r²SCAN gives CdMgS2 (Cm) a ⟨ε_∞⟩ of 4.513 and a direction-averaged n(0) of 2.124. r²SCAN+D3(BJ) predicts that AuBeO4V (I-4) (same cell size and shape as BeAgVO4) (remark: doubtful) has a ⟨ε_∞⟩ of 5.400 and a direction-averaged n(0) of 2.324. In the lab, BeSe (F-43m) shows an electronic permittivity of 6.1. SOGGA11 gives zinc-blende BeSe (F-43m) a ⟨ε_∞⟩ of 6.168, a direction-averaged n(0) of 2.483 and an optical birefringence (extraordinary minus ordinary) of 0.000. r²SCAN gives RbYSnBr6 (P312) (on the lattice of RbScSnBr6) a ⟨ε_∞⟩ of 3.279, a direction-averaged n(0) of 1.811 and an optical birefringence (extraordinary minus ordinary) of -0.172. GGA-PBEsol predicts that Na2PtSe2 (Cmc21) has a ⟨ε_∞⟩ of 7.748 and a direction-averaged n(0) of 2.784. PBEsol+U predicts that N6TiZn3Zr2 (P31m) has a ⟨ε_∞⟩ of 9.373, a direction-averaged n(0) of 3.062 and an optical birefringence (extraordinary minus ordinary) of -0.436. r²SCAN gives Ag2BiBrCl5Na (P1) a ⟨ε_∞⟩ of 3.758 and a direction-averaged n(0) of 1.939. BLYP predicts that BiO4Rb2Sb (C2) has a ⟨ε_∞⟩ of 3.693 and a direction-averaged n(0) of 1.922. GGA-PBEsol gives Ba2MgO6Se (Fm-3m) (remark: doubtful) a ⟨ε_∞⟩ of 4.583 and a direction-averaged n(0) of 2.141. GGA-PBEsol predicts that Pb2SnZnSe4 (Pm) (remark: doubtful) has a ⟨ε_∞⟩ of 10.48 and a direction-averaged n(0) of 3.238. As measured, BeTe (F-43m) has an electronic permittivity of 7 (zinc blende, 298 K, infrared reflection) and a refractive index of 2.65 (at 589 nm). LDA predicts that B3 BeTe has a ⟨ε_∞⟩ of 7.493, a direction-averaged n(0) of 2.737 and an optical birefringence (extraordinary minus ordinary) of 0.000. r²SCAN predicts that Rb2TlInTe2 (Pm) has a ⟨ε_∞⟩ of 6.256 and a direction-averaged n(0) of 2.501. GGA-PBEsol predicts that Li3S3SbSe (Cm) has a ⟨ε_∞⟩ of 5.098 and a direction-averaged n(0) of 2.258. As measured, OZn (hexagonal) has a refractive index of 2.01 (powder, pigment). As measured, OZn (wurtzite, P63mc) has an electronic permittivity of 3.7 (298 K). GGA-PBEsol gives OZn (P63mc) (remark: doubtful) a ⟨ε_∞⟩ of 5.585 and a direction-averaged n(0) of 2.363. r²SCAN+D3(BJ) predicts that CuScSe2 (P-421m) (remark: doubtful) has a ⟨ε_∞⟩ of 11.00 and a direction-averaged n(0) of 3.317. GGA-PBEsol gives CsI6ScSr (P312) a ⟨ε_∞⟩ of 3.397, a direction-averaged n(0) of 1.843 and an optical birefringence (extraordinary minus ordinary) of -0.132. GGA-PBEsol gives SrCaBi2F10 (C2) a ⟨ε_∞⟩ of 3.051 and a direction-averaged n(0) of 1.747. GGA-PBEsol predicts that GaInSSe2 (Cc) (-0.5% (010) biaxial strain) (remark: doubtful) has a ⟨ε_∞⟩ of 7.701 and a direction-averaged n(0) of 2.775. r²SCAN gives AsMg2PSb2Si2 (C2) (remark: doubtful) a ⟨ε_∞⟩ of 9.852 and a direction-averaged n(0) of 3.139. GGA-PBEsol gives BeCd2MgSe4 (P-42m) a ⟨ε_∞⟩ of 6.528, a direction-averaged n(0) of 2.555 and an optical birefringence (extraordinary minus ordinary) of 0.021. r²SCAN predicts that CdMgS2Se2Zn2 (Pm) has a ⟨ε_∞⟩ of 5.381 and a direction-averaged n(0) of 2.320. GGA-PBEsol gives Mg3S2Se2Te2Zn3 (Cm) (remark: doubtful) a ⟨ε_∞⟩ of 6.233 and a direction-averaged n(0) of 2.497. r²SCAN predicts that SSe3Sn2 (C2) has a ⟨ε_∞⟩ of 5.934 and a direction-averaged n(0) of 2.436. AM05 predicts that BaCdOPo (P63mc) (remark: doubtful: the k-mesh, or the interpolation on it, may be too coarse) has a ⟨ε_∞⟩ of 9.263. r²SCAN predicts that CsH5K4 (C2/m) has a ⟨ε_∞⟩ of 2.669 and a direction-averaged n(0) of 1.634. In the lab, AgAlSe2 (chalcopyrite, I-42d) at ambient pressure shows a refractive index of 2.47. HLE16 gives chalcopyrite AgAlSe2 (I-42d) (at 2 GPa) a ⟨ε_∞⟩ of 4.924 and a direction-averaged n(0) of 2.219. GGA-PBEsol gives AsB2P (P-4m2) (at 8 GPa) (remark: doubtful) a ⟨ε_∞⟩ of 9.635 and a direction-averaged n(0) of 3.104. r²SCAN+D4 gives K2BaSrI6 (R3) a ⟨ε_∞⟩ of 2.904, a direction-averaged n(0) of 1.704 and an optical birefringence (extraordinary minus ordinary) of 0.000. r²SCAN gives Cs3Pd2RbSe4 (C2) (remark: doubtful: the k-mesh, or the interpolation on it, may be too coarse) a ⟨ε_∞⟩ of 5.772. GGA-PBEsol predicts that Rb2S2Te (Cmc21) (+1% (001) biaxial strain) (remark: doubtful) has a ⟨ε_∞⟩ of 6.599 and a direction-averaged n(0) of 2.569. BLYP gives Zn4O3S (I-42m) (remark: doubtful) a ⟨ε_∞⟩ of 5.362 and a direction-averaged n(0) of 2.316. GGA-PBEsol predicts that Cu2SiS3 (Cmc21) (+2.25% biaxial strain in the (010) plane, other dimensions held) (remark: doubtful) has a ⟨ε_∞⟩ of 9.293 and a direction-averaged n(0) of 3.048.